First-principles data

At the r2SCAN+D3(BJ) level, As replacing Te (AsTe) in trigonal Cd3Se2Te (space group P3m1, #156) (1 in every 4 substituted) (remark: doubtful: the moment doesn't fit the electron count, so bands are partly filled on this k-mesh) shows a calculated widest gap near the Fermi level of 0.381 eV and a calculated gap between filled and empty levels of 0.000 eV.

At the LDA level, trigonal PbSbAsO6 (space group P312, #149) shows a volume of 13.3 Å³ per atom.

At the GGA-PBEsol level, the orthorhombic BaBr2(001) surface (d_slab = 4.9 Å) shows an electron affinity of 2.40 eV.

According to MACE-MPA-0 (machine-learned potential), monoclinic In2Ga2AlSbAs4 (space group Cm, #8) has a shear modulus (Hill average) of 25.43 GPa, a Young's modulus (Hill average) of 66.07 GPa, a highest zone-centre vibration of the computed cell of 326.1 cm⁻¹, an energy of mixing from In2Ga2AlSb5 and In2Ga2AlAs5 in the Cm structure of 9.085 meV/atom, a Poisson's ratio (Hill average) of 0.299 and a Vickers hardness (empirical estimate) of 3.840 GPa.

At the r²SCAN level, the monoclinic NiFe(100) surface (space group C2/m, #12) (d_slab = 12.4 Å) shows a work function of 4.86 eV.

According to HSE06@PBE, the hexagonal ZnS(11-20) surface (d_slab = 3.8 Å) has an electron affinity of 2.95 eV. Measurements on ZnS (phase not stated) find an electron affinity of 3.8 eV.

According to CHGNet 0.3.0 (machine-learned potential), the L10 FePd(110) surface (d_slab = 3.8 Å) has a surface energy of 0.97 J/m².

At the PET-OMat-S (machine-learned potential) level, Ga replacing Al (GaAl) (site 2 of 2) in monoclinic Al2AsSb (space group P2, #3) (1 in every 12 substituted) shows a substitution energy of 0.16 eV.

At the PBE+D3(BJ) level, monoclinic Cr2MoS6 (space group C2/m, #12) shows a mean spacing of the layers of 5.502 Å.

According to GGA-PBEsol, the cubic In(001) surface (space group Im-3m, #229) (d_slab = 5.6 Å) has a surface energy of 0.54 J/m². Measurements on In (I4/mmm) find a mean surface energy of 0.63 J/m² (generally measured just below the melting point).

According to PBE+D3(BJ), the rhombohedral MgZnO2(10-10) surface (space group R-3m, #166) (d_slab = 4.4 Å) (remark: doubtful: it includes the strain energy of another functional's geometry) has a surface energy of 2.17 J/m².

According to MACE-MPA-0 (machine-learned potential), Sc replacing Sr (ScSr) in rhombohedral SrCdF4 (space group R-3m, #166) (1 in every 4 substituted) has a substitution energy of -0.11 eV.

According to PBEsol+D3, tetragonal Hg2TeS (space group P-4m2, #115) has a volume of 28.8 Å³ per atom.

According to PBE+D3(BJ), a nanosheet of hexagonal In2SeS (space group P6_3mc, #186) (1 layer thick) (remark: doubtful) has an electron affinity of 4.56 eV.

According to PBE+D3(BJ), monoclinic As2S3 (space group P2_1/c, #14) has a lattice constant a of 4.040 Å, a lattice constant b of 9.384 Å, a lattice constant c of 12.24 Å, a density of 3.721 g/cm³, a mean distance to the nearest neighbour of 2.297 Å and a β of the conventional cell of 108.8 °. In experiments on it, a = 4.22, b = 9.57, c = 11.46 Å (monoclinic layered orpiment, powder XRD, on the paper's own axes) and the density is 3.49 g/cm³ (orpiment, specific gravity).

According to PBE+D3(BJ), monoclinic InGa5Se4S2 (space group Cm, #8) has a lattice constant a of 16.03 Å, a lattice constant b of 3.766 Å, a lattice constant c of 11.82 Å, a density of 4.786 g/cm³, a mean distance to the nearest neighbour of 2.432 Å and a β of the conventional cell of 124.9 °.

According to GGA-PBE, the (11-20) surface of TaS (space group P-6m2) (6.5 Å film) has a calculated band gap of 0.00 eV.

According to GGA-PBEsol, the (10-10) surface of wurtzite CdO (space group P63mc) (6.3 Å film) has a surface energy of 0.75 J/m². When CdO (Fm-3m) is measured, the mean surface energy is 0.5 J/m² (rough surface enthalpy from heat of dissolution of powder, heat of solution calorimetry).

According to GGA-PBE, a neutral vanadium vacancy defect (Va_V) in AlB2-type VB2 (supercell of 24 atoms, under boron-rich conditions) has a defect formation energy of 0.32 eV.

At the MACE-MPA-0 (machine-learned potential) level, alpha-cristobalite SiO2 (space group P4_12_12, #92) shows a bulk modulus of 17 GPa. In the lab, SiO2 (P41212) shows a bulk modulus of 11.5 GPa (single crystal, X-ray diffraction under pressure).

According to GGA-PBE, Cd replacing In (CdIn) in tetragonal ScInN2 (space group P4/mmm, #123) (1 in every 8 substituted) has a calculated widest gap near the Fermi level of 0.372 eV and a calculated gap between filled and empty levels of 0.000 eV.

At the r²SCAN level, the monoclinic BaAu2PbO4(010) surface (space group C2/m, #12) (d_slab = 7.6 Å) (remark: doubtful: it includes the strain energy of another functional's geometry) shows a surface energy of 0.40 J/m².

According to PBEsol+D3(BJ), a nanosheet of monoclinic InGa5Te6 (space group Cm, #8) (2L) has an ionization potential of 4.97 eV.

According to GGA-PBE, the trigonal Mg3O2Se(11-20) surface (space group P-3m1, #164) (d_slab = 5.0 Å) has a surface energy of 0.81 J/m².

At the GGA-PBEsol level, Nb2CuAl (space group Pmmm) (under +1% of biaxial strain in the (001) plane ({100} on the underlying tetragonal axes)) shows a density of states within about 0.4 eV of the Fermi level of 0.640 states/eV per atom.

According to PET-OMAD-S (machine-learned potential), the orthorhombic CsCNS(100) surface (space group Pnma, #62) (d_slab = 4.1 Å) has a surface energy of 0.08 J/m².

At the GGA-PBE level, β-HGaO2 shows a mean electronic relative permittivity of 3.986 and a long-wavelength refractive index (mean over directions) of 1.996. Measurements on HGaO2 (orthorhombic, Pnma) find a refractive index of 1.84 (single value).

At the GGA-PBE level, the (010) surface of TiTaGe2 (space group Amm2) (8.9 Å film) (remark: doubtful: it includes the strain energy of another functional's geometry) shows a surface energy of 1.66 J/m².

According to PET-MAD-S 1.6 (machine-learned potential), monoclinic Zn4CdS4Se (space group Cm, #8) has a transverse speed of sound in a polycrystal of 2.501 km/s and an elastic Debye temperature of 301.0 K.

At the GGA-PBE level, a neutral S antisite on the Ga site (SGa) (site 1 of 2) in tetragonal Ga3SbS4 (space group I4/mmm, #139) (32-atom supercell, referenced to the pure elements) shows a defect formation energy of 1.22 eV.

According to GGA-PBEsol, the rhombohedral SnSi3(11-20) surface (space group R3m, #160) (H-passivated thin film, t = 6.1 Å) has an electron affinity of 3.41 eV.

According to r²SCAN, cubic TaW3C4 (space group Pm-3m, #221) has a volume of 10.6 Å³ per atom.